Sr3CdZn5O9 in Cc, no. 9
functional: r²SCAN
electronic permittivity: 3.90
lowest optical vibration at Γ: 19 cm⁻¹
highest vibration at Γ, with the longitudinal shift: 575 cm⁻¹
mean frequency of the polar vibrations: 157 cm⁻¹

Rb4LiBiSe in R3m, no. 160
functional: HSE06
formation energy: -0.71 eV/atom

TcIr3 in P63/mmc, no. 194
functional: r²SCAN
magnetic moment: 0.00 μB/atom

SrZnP2 in I-4m2
functional: r2SCAN+rVV10
density: 4.26 g/cm³
energy above competing phases: 150 meV/atom
cohesive energy: 3.42 eV/atom
states at Fermi level: 0.09 per eV per atom

NaAcSb2 in P21/m, no. 11, element: Sb
functional: r2SCAN, with a core hole
mean Sb 3d5/2 binding energy with a core hole: 526.86 eV
range of the Sb 3d5/2 binding energies over the sites: 1.15 eV

CaSnS2 in P4/mmm, no. 123
functional: r2SCAN+rVV10
density: 3.93 g/cm³
energy above competing phases: 48 meV/atom
cohesive energy: 4.41 eV/atom
states at Fermi level: 0.00 per eV per atom

BaMg2Sn2 in P4/nmm, no. 129, wavelength: 633, thickness: 10
functional: r2SCAN+rVV10
yellowness b*: -7
chroma C*: 8
share of sunlight that a flat surface absorbs: 49 %
transmittance of daylight through a film 10 nm thick: 22 %
width of the hyperbolic range of photon energy: 0.83 eV
contrast of the reflectance between polarisations at 633 nm: 14 points

Li7Ba2Au in I4/mmm, no. 139
functional: r2SCAN+rVV10
volume: 27.7 Å³/atom

V2GaC MAX phase
functional: r²SCAN
volume: 11.8 Å³/atom

Ca2ScAsO6 in C2/m, no. 12
functional: r²SCAN
static dielectric constant: 21.9

RhIr6Pt in Fm-3m
functional: r²SCAN
depth of absorption at 30.4 nm by TDDFT: 14.2 nm
depth of absorption at 58.4 nm by TDDFT: 3.7 nm
reflectance at 30.4 nm by TDDFT: 2.67 %
reflectance at 58.4 nm by TDDFT: 26.9 %

Tl2HgGeSe4 in I-42m
functional: HSE06 with spin-orbit coupling
calculated band gap: 0.95 eV
observed: band gap 1.28 eV (tetragonal I-42m, 300 K, optical absorption)